When VRu2Ge [Fm-3m] is calculated with r²SCAN+rVV10, the volume per atom is 13.3 Å³ per atom.
We ran BLYP on InZr2C MAX phase and found that its volume per atom is 19.2 Å³ per atom.
We ran r²SCAN on Rh2VSn [I4/mmm] and found that its volume per atom is 15.2 Å³ per atom. Experimentally, Rh2VSn (I4/mmm) has a volume of 15.04 Å³/atom (diffraction).
We ran PBE+D3 on AuNb3 [Pm-3n] and found that its volume per atom is 17.3 Å³ per atom. Experimentally, it has a volume of 17.66 Å³/atom (diffraction).
We ran r²SCAN+rVV10 on GdPt [Pnma] and found that its volume per atom is 22.3 Å³ per atom. In experiments on GdPt (Pnma), the volume is 22.25 Å³/atom (diffraction).
We ran r²SCAN on monoclinic NiP2 [C2/c] and found that its volume per atom is 14.7 Å³ per atom. Measurements on it find a volume of 14.59 Å³/atom (diffraction).
When VMg2BiO6 [Pnma] is calculated with HSEsol, the volume per atom is 12.9 Å³ per atom.
We ran HSEsol on Zn2PN3 [Cmc21] and found that its volume per atom is 10.2 Å³ per atom.
When Cu2La [P6/mmm] is calculated with HSE06+D3, the volume per atom is 19.5 Å³ per atom. In the lab, Cu2La (P6/mmm) shows a volume of 20.76 Å³/atom (diffraction).
We ran r²SCAN+D4 on Th2S3 [Pnma] and found that its volume per atom is 23.2 Å³ per atom. Measurements on Th2S3 (Pnma) find a volume of 23.61 Å³/atom (diffraction).
When B2 ScRu [Pm-3m] is calculated with RPBE, the volume per atom is 17.0 Å³ per atom. Measurements on it find a volume of 16.43 Å³/atom (diffraction).
When B2 TiOs [Pm-3m] is calculated with r²SCAN+D3, the volume per atom is 14.4 Å³ per atom. In the lab, it shows a volume of 14.61 Å³/atom (diffraction).